DFT results

We ran HSE06 on SrCa2NSb [P4/mmm, #123] and found that its lowest zone-centre optic mode frequency (negative when imaginary) is 77.97 cm⁻¹.
We ran PBEsol on defect chalcopyrite MnGa2Se4 (-2.4% biaxial strain in the (001) plane) and found that its atomic volume is 23.5 Å^3/atom. As measured, unstrained MnGa2Se4 (I-4) has a volume of 24.76 Å³/atom (diffraction).
When Sc4TiVPd6 [C2/m] is calculated with PET-OMat-S (machine-learned potential), the K0 is 110 GPa.
We ran PET-OMAD-S (machine-learned potential) on NbW2Mo [F-43m, #216] and found that its isotropic aggregate VP is 5.105 km/s, its isotropic aggregate VS is 2.555 km/s and its Debye temperature from elastic constants is 338.7 K.
We ran HSE12 on L10 AuCu and found that its N(E) within ~0.2 eV of EF is 0.174 states/eV per atom.
When NaLiPd3O4 [Imm2, #44] is calculated with MS1, the atomic volume is 12.1 Å^3/atom.
When Pd5Pb [R32, #155] is calculated with LDA (VWN), the theoretical energy band gap is 0.00 eV.
When LuFeO3 [R-3c, #167] is calculated with PBEsol (remark: doubtful), the max. Γ phonon freq. (computed cell) is 635.1 cm⁻¹.